Computed values

[r2SCAN] MgZr2TiN [P4/mmm]: net magnetic moment = 0.00 μB per atom
[r2SCAN shifted to the HSE06 gap] MgWO4 [P2/c]: refractive index at long wavelengths = 2.03, electronic permittivity = 4.13, refractive index at 589 nm = 2.09, birefringence at long wavelengths = 0.076, birefringence at 589 nm = 0.081, Abbe number = 26 [measured: refractive index 2.016 (at 1064 nm, middle principal value, prisms)]